* AgZn2GaSe4 in I-42m, no. 121: r²SCAN volume 24 Å³/atom
* Ti4Mo3Rh in Pmmm, no. 47: r²SCAN volume 15 Å³/atom
* Cu2HgPbTe4 in I-42m, no. 121: PET-OMAD-S (machine-learned potential) volume 30 Å³/atom
* SnPbGe3Si3 in Pm, no. 6: GGA-PBEsol volume 25 Å³/atom
* ZnTe in P63/mmc: LDA volume 23 Å³/atom; vs expt.: ZnTe (F-43m): volume 28.22 Å³/atom (diffraction)
* SrNb2O6 in C2/m: PET-MAD-S 1.6 (machine-learned potential) volume 15 Å³/atom; vs expt.: SrNb2O6 (P21/c): volume 13.18 Å³/atom (diffraction)
* AlScN2 in C2/m, no. 12, +1.5% isotropic strain within the (100) plane: SevenNet-l3i5 (machine-learned potential) volume 10 Å³/atom
* Al3N2P in P3m1, no. 156: LDA volume 13 Å³/atom
* Ba8Ge2AsP in I4/mmm: GGA-PBEsol volume 39 Å³/atom
* YNi2Si2 in I4/mmm, no. 139, +1% isotropic strain within the (110) plane: PET-OMAD-S (machine-learned potential) volume 15 Å³/atom; vs expt.: unstrained YNi2Si2 (I4/mmm): volume 14.97 Å³/atom (diffraction)
* TaNbMo8 in P-1, no. 2: r2SCAN+SOC volume 16 Å³/atom
* GeSi3 in Pmmn, no. 59: GGA-PBEsol volume 21 Å³/atom
* W2Ga in Fmmm, no. 69: HSE06 volume 15 Å³/atom
* InSiTe3 in P-31m, no. 162, uniaxial strain ε = -0.8% along [1-100]: rVV10 volume 32 Å³/atom
* TaWRu6 in P4/mmm: BEEF-vdW volume 15 Å³/atom
* A15 Ta3Au, uniaxial strain ε = +1% along [001]: GGA-PBEsol volume 17 Å³/atom; vs expt.: unstrained Ta3Au (Pm-3n): volume 17.78 Å³/atom (diffraction)